crystal	symmetry	case	expt.	method	remark	result
anti-CdCl2-type diyttrium carbide	-	+0.8% biaxial strain in the (0001) plane	unstrained Y2C (R-3m): volume = 22.71 Å³/atom (diffraction)	DFT-LDA	-	V/N 21.8 Å^3/atom
PS	C2/c, No. 15	at 1 GPa	-	PET-MAD-S 1.6+D3(BJ) (machine-learned potential)	doubtful: it relaxed to a cell whose proportions differ from the given one's by over 8%; without LO-TO splitting	ω_max(Γ) 460 cm-1
Zn2SnSiAs4	I-4	-	-	HSE06 hybrid DFT	-	unit-cell parameter a 5.755 Å; length of lattice vector c 11.37 Å; mass per unit volume 5.089 g/cc; mean nearest-neighbor separation 2.429 Å; average distance from As to its 4 nearest neighbors 2.485 Å
ScAu4Sn	P6/mmm, No. 191	-	-	r2SCAN+SOC	-	V/N 19.3 Å^3/atom